First-principles data

formula	symmetry	case	experiment	method	remark	result
GaAs on Si at +1.35% strain, cation first	-	-	-	HSE06 with PBE spin-orbit shift and PBE potential alignment	positive if it keeps its carrier in the second material	valence-band discontinuity ΔEV 0.209 eV; CB offset 0.301 eV
ThCu4Al8	I4/mmm	point defect H_{i}	-	r²SCAN	-	binding energy (BE) of one additional H atom -0.61 eV; effective volume of one added hydrogen atom 1.8 Å^3; change in total magnetic moment of the cell on adding one H atom 0.00 μ_B
SrAl2S4	I422	-	-	r²SCAN	-	theoretical Eg (direct) 4.43 eV
Cs3NbF8	I-42m	-	-	r²SCAN	-	ρ_calc 4.61 g/cm³; energy relative to competing phases 27 meV atom⁻¹; cohesive energy (E_coh) 4.56 eV per atom
H2N–Si–CH2–Si(NH)–OH surface dimer under +0.5% strain	-	-	-	VASP (PBE, initial state)	-	O 1s chemical shift 0.08 eV; Si 2p binding energy shift of the right atom 0.36 eV
tetragonal BaSnF4	-	-	-	r2SCAN+rVV10	-	energy per unit area required to peel a layer from the bulk 19.9 meV/Å²
zb-SiC layer (thickness d = 10 µm, doping N = 5 × 10¹⁵ cm⁻³)	-	-	-	PBEsol	-	ΔEf relative to the binaries 0.0 meV atom⁻¹
RhVO4	Cmcm	point defect Ge_{V}	-	r²SCAN	-	defect luminescence FWHM at room temperature 0.16 eV
Ni3GaSb	P-6m2	-	-	r²SCAN	-	volume 13.8 Å^3/atom
LaGd2Al4	Immm	-	-	r²SCAN	-	formation energy -0.45 eV per atom
ReAl2	I4/mmm	-	-	r²SCAN	-	formation energy -0.30 eV per atom
CsCl-type KCl	-	-	-	DD-r2SCANH	-	DD-r²SCANH direct–fundamental gap difference Eg,dir − Eg 0.25 eV
Ag2Pt2O3	I41/amd	-	-	r²SCAN	-	magnetic moment 0.00 μB/atom
Cd2P2O7	C2/m	-	-	evGW0 from r2SCAN	-	evGW0 direct band gap 6.97 eV
Mg3Ni7B2	R-3m	-	-	r²SCAN	-	formation energy -0.30 eV per atom
Pb2LaF7	I4	element: F, temperature: 800, vacancies: 0	-	PET-MAD corrected by r2SCAN, by classical dynamics	the mean slope of a curved Arrhenius plot	activation energy for F diffusion in the perfect crystal from MD with a DFT-corrected potential 0.50 eV
K2SrCl4	I-42d	-	-	HSE06	-	theoretical Eg (direct) 6.56 eV
rock-salt CeTe	-	-	-	PBE	-	magnetic moment 0.00 μB/atom
RhO2H	R-3m	-	-	r2SCAN+rVV10	-	formation energy -1.00 eV per atom
Y2Ni2Sn	Immm	-	-	r²SCAN	-	theoretical band-gap energy 0.00 eV
InOBr	Pmmn	-	-	vdW-DF-cx	-	formation energy -1.30 eV per atom
BaCN2	I4/mcm	-	BaCN2 (phase not stated): formation enthalpy = -63.6 kcal/mol (298 K)	r²SCAN	-	formation energy -0.94 eV per atom
BaPtAl	P4/nmm	-	-	r2SCAN+rVV10	-	K0 22 GPa; shear modulus 13 GPa; Young's modulus 32 GPa
zb-BP layer (thickness d = 14 µm, doping N = 2 × 10¹⁵ cm⁻³)	-	-	-	PBEsol	-	ΔEf relative to the binaries 0.0 meV atom⁻¹
Ta2N3	P-4m2	-	-	LDA	-	formation energy -1.45 eV per atom
half-Heusler ZrIrSb	-	(110) surface	-	HSE06, with the vacuum from r2SCAN+rVV10	-	IP_HSE06 4.47 eV; E_vac − EC (HSE06) 2.38 eV
ZrNCl	P-3m1	-	ZrNCl (R-3m): smallest direct gap = 3.4 eV (at an unstated temperature, by optical absorption)	HSE06	-	theoretical Eg (direct) 2.78 eV
LiOH·H2O	C2/m	-	-	rev-vdW-DF2	-	magnetic moment 0.00 μB/atom
LaPtP	I41md	-	-	r²SCAN	-	formation energy -1.55 eV per atom
Ni2OsIr2Pt	P4/mmm	-	-	r²SCAN	-	ρ_calc 18.53 g/cm³; energy relative to competing phases 39 meV atom⁻¹; cohesive energy (E_coh) 6.24 eV per atom; density of states at the Fermi energy 0.97 per eV per atom
Co2Ni3Ga4	P-31m	-	-	r²SCAN	-	theoretical band-gap energy 0.00 eV
NaAc4AsTe4	R-3m	-	-	r²SCAN	-	magnetic moment 0.00 μB/atom